Simulation summary

Calculations on BeMg₃Te₄ in P4̄3m with DFT (PBEsol) yield an atomic volume of 30 Å³/atom.
In the lab, unstrained CSi (F-43m) shows a volume of 10.35 Å³/atom (diffraction). With r2SCAN meta-GGA, we obtain for 3C-CSi in F4̄3m ((111) biaxial strain, ε = +1%) an atomic volume of 11 Å³/atom.
With DFT (PBEsol), we obtain for NVW in P2/m an atomic volume of 11 Å³/atom.
Calculations on AuLaPdY in F4̄3m with SCAN yield an atomic volume of 24 Å³/atom.
Calculations on Cd₅SSe₂Te₂ in R3m with Stillinger-Weber (force field) yield an atomic volume of 29 Å³/atom.
Calculations on C₅Si₂TiW₂ in P3m1 with SCAN+rVV10 yield an atomic volume of 12 Å³/atom.
Calculations on As₃B₂Ga₄Sb₃ in P3m1 with PET-OMat-S (machine-learned potential) yield an atomic volume of 23 Å³/atom.
Experimentally, unstrained PSi (Cmc21) has a volume of 20.64 Å³/atom (293 K, diffraction). With PET-OMAD-S+D3(BJ) (machine-learned potential), we obtain for PSi in R3̄m ((0001) biaxial strain, ε = +2%) an atomic volume of 19 Å³/atom.
In experiments on O2Sn (P42/mnm), the volume is 11.92 Å³/atom (diffraction). With PET-OMAD-S (machine-learned potential), we obtain for rutile O₂Sn an atomic volume of 12 Å³/atom.
With r2SCAN+rVV10, we obtain for BaNi₂Si in R3̄m an atomic volume of 19 Å³/atom.
With PET-OMAD-S+D3(BJ) (machine-learned potential), we obtain for Br₄Cl₂NaTeTl in C2 (remark: doubtful: it relaxed to a cell whose proportions differ from the given one's by over 8%) an atomic volume of 31 Å³/atom.
Calculations on Cu₃Ru₂ in I4/mmm with DFT-LDA yield an atomic volume of 12 Å³/atom.
With vdW-DF2, we obtain for Mo₂Zn in P3̄m1 an atomic volume of 16 Å³/atom.
With r2SCAN meta-GGA, we obtain for MgN₂Zr in Pnma an atomic volume of 13 Å³/atom.
With CHGNet 0.3.0 (machine-learned potential), we obtain for NaZn2GaO4 in I-42m (+2% biaxial strain in the (110) plane) an atomic volume of 13 Å³/atom.
When PbTe (Fm-3m) is measured, the volume is 33.73 Å³/atom (diffraction). With revTPSS, we obtain for PbTe in P6₃/mmc an atomic volume of 35 Å³/atom.
Calculations on Cu₂VZn₃ in P4/mmm with HSE06 hybrid DFT yield an atomic volume of 13 Å³/atom.
Calculations on NaTbO2 in I41/amd (+1% biaxial strain in the (001) plane) with r2SCAN meta-GGA yield an atomic volume of 14 Å³/atom.
Calculations on AsIn₆P₃Sb₂ in C2/m with HISS+SOC yield an atomic volume of 23 Å³/atom.
Calculations on Cd₂STe in Pmn2₁ (at a pressure of 0.5 GPa) with SCAN+rVV10 yield an atomic volume of 29 Å³/atom.
Calculations on LaAlSe2 in P21 with PBE0 yield an atomic volume of 25 Å³/atom.
Calculations on SiTa₂ in I4/mcm with DFT-LDA yield an atomic volume of 16 Å³/atom.
Calculations on CuS₃Sn in R3̄ ([0001] axis strained uniaxially by -1.5%) with HSE06+D3(BJ) yield an atomic volume of 20 Å³/atom.
Calculations on HfCoZnIn in Imm2 with r2SCAN+rVV10 yield an atomic volume of 16 Å³/atom.